Computed values

orthorhombic ordered Ba0.5Ca0.5TiO3 [Pmm2]
functional: PBEsol
volume: 12.2 Å³/atom

monoclinic ordered GeS0.25Se0.75 [Pm], -2.4% biaxial strain in the (001) plane
functional: rev-vdW-DF2
volume: 21.9 Å³/atom

Zn6SeS2Te3 [P31m], +1.6% biaxial strain in the (0001) plane
functional: PBEsol+D3
volume: 24.4 Å³/atom

alpha-Ti [P6_3/mmc]
functional: PET-OMat-S (machine-learned potential)
volume: 17.3 Å³/atom
experiment: volume 17.66 Å³/atom (diffraction)

Ag2CuSn [P-6m2]
functional: PBEsol
volume: 17.5 Å³/atom

anatase TiO2 [I4_1/amd]
functional: PBE
volume: 11.7 Å³/atom
experiment: volume 11.17 Å³/atom (diffraction)

monoclinic Sn4Ni3Pd [Pm]
functional: PBEsol
volume: 17.0 Å³/atom

La2PbZrO6 [R32]
functional: PBEsol
volume: 17.0 Å³/atom